{"formula": "Ge3Si4", "sg": "R3m", "xc": "r2SCAN", "volume [Å³ per atom]": 21.2}
{"formula": "NaLiTlSb", "sg": "R3m", "xc": "AM05", "remark": "doubtful: it relaxed to a cell whose proportions differ from the given one's by over 8%", "density of states within about 0.2 eV of the Fermi level [states/eV per atom]": 0.197, "mean Fermi velocity [10⁵ m/s]": 4.379, "shear modulus (Hill average) [GPa]": 6.38, "Young's modulus (Hill average) [GPa]": 16.81, "elastic constant C11 [GPa]": 39.88, "elastic constant C12 [GPa]": 14.47}
{"formula": "La2YFe3Si6", "sg": "C2/m", "case": "+3.38% shear strain between [100] and [010]", "xc": "HSE06", "calculated band gap [eV]": 0.00}
{"formula": "SnGe3", "sg": "P-4m2", "xc": "r2SCAN", "density of states within about 0.2 eV of the Fermi level [states/eV per atom]": 0.030}
{"formula": "BaCu2Te2", "sg": "P-3m1", "xc": "BEEF-vdW", "electron effective mass [electron masses]": 0.18}
{"formula": "cobalt phosphosulfide", "sg": "Pmn2_1", "xc": "B1WC", "calculated smallest direct gap [eV]": 1.876}
{"formula": "Zr6AuAg", "sg": "Pm-3", "xc": "LDA", "volume [Å³ per atom]": 19.8}
{"formula": "BaGeAs2O8", "sg": "C2/m", "case": "-1% equibiaxial strain in (001)", "xc": "r2SCAN", "remark": "without LO-TO splitting", "highest zone-center phonon [cm⁻¹]": 941}
{"formula": "BaVF6", "sg": "R-3m", "xc": "r2SCAN+rVV10", "formation energy [eV per atom]": -3.67}
{"formula": "N2S3O", "sg": "Cc", "case": "at 4 gigapascals", "xc": "r2SCAN+D3(BJ)", "calculated smallest direct gap [eV]": 2.300}
{"formula": "BaSrTiS4", "sg": "P21/m", "xc": "MACE-MPA-0 (machine-learned potential)", "lowest optical phonon at the zone centre (negative if imaginary) [cm⁻¹]": -45.28}
{"formula": "In2PSb", "sg": "Cm", "xc": "PBEsol", "formation energy [eV per atom]": -0.11}
{"formula": "Si3O4", "sg": "Pbam", "xc": "HSE06", "remark": "doubtful", "calculated smallest direct gap [eV]": 0.217}
{"formula": "CsRbO2Cl", "sg": "Cm", "xc": "LAK", "density of states within about 0.2 eV of the Fermi level [states/eV per atom]": 1.775}
{"formula": "Co2Ag3", "sg": "R-3m", "xc": "EAM (force field)", "remark": "without LO-TO splitting", "highest zone-center phonon [cm⁻¹]": 230}
{"formula": "copper(I) dicyanamide", "sg": "Cmcm", "case": "+2% equibiaxial strain in (010)", "xc": "HSE06+D3", "remark": "without LO-TO splitting", "highest zone-center phonon [cm⁻¹]": 2496, "measured": "unstrained CuC2N3 (Cmcm): highest zone-centre phonon = 2294 cm⁻¹ (powder, Raman and infrared spectroscopy)"}
{"formula": "RbKNa2SeS", "sg": "Imm2", "xc": "r2SCAN+SOC", "formation energy [eV per atom]": -1.29}
{"formula": "MnAl5", "sg": "P-62m", "case": "+0.5% equibiaxial strain in (0001)", "xc": "r2SCAN", "strain normal to the (0001) plane [%]": -0.241}
{"formula": "Ga2NP", "sg": "R3m", "case": "-1.5% equibiaxial strain in (0001)", "xc": "HISS", "energy relative to the unstrained cell [meV/atom]": 5.126, "mean in-plane stress, positive in tension [GPa]": -4.045}
{"formula": "V3Mo2", "sg": "R-3m", "case": "-0.75% axial strain in the [0001] direction", "xc": "PET-OMat-S (machine-learned potential)", "remark": "without LO-TO splitting", "highest zone-center phonon [cm⁻¹]": 261}
{"formula": "LaTiTaO6", "sg": "P-31c", "case": "+0.5% equibiaxial strain in (0001)", "xc": "PBEsol", "energy relative to the unstrained cell [meV/atom]": 0.629, "mean in-plane stress, positive in tension [GPa]": 1.510}
{"formula": "Mg2Pd3Sb", "sg": "P-3m1", "case": "+2.4% equibiaxial strain in (0001)", "xc": "OFR2", "remark": "doubtful", "energy relative to the unstrained cell [meV/atom]": 11.95}
{"formula": "Bi2O2Se", "sg": "I4/mmm", "case": "-3% biaxial strain in the (110) plane", "xc": "PET-MAD-S 1.6 (machine-learned potential)", "energy relative to the unstrained cell [meV/atom]": 17.93, "mean in-plane stress, positive in tension [GPa]": -5.510}
{"formula": "VCu2", "sg": "Cmcm", "xc": "HSE06", "calculated band gap [eV]": 0.00}